Calculated properties

[PBEsol] Mo2 Zn1 [No. 164]: bulk modulus B0 = 219 GPa
[HSE06] As1 Bi1 S3 [No. 62], (001)-oriented surface, 19.5 Å slab: conduction band minimum below the vacuum level = 4.39 eV
[optPBE-vdW] Ni3V2O8 [Cmce]: highest spin magnetic moment among all atomic sites = 1.504 μB; vs lab value: ordered moment 2.28 μB (single crystal, for Ni, 0.1 K, single-crystal neutron diffraction)
[PBEsol] nickel selenide (NiSe) [No. 176], (0001)-oriented surface, 3.7 Å slab: conduction band minimum below the vacuum level = 4.94 eV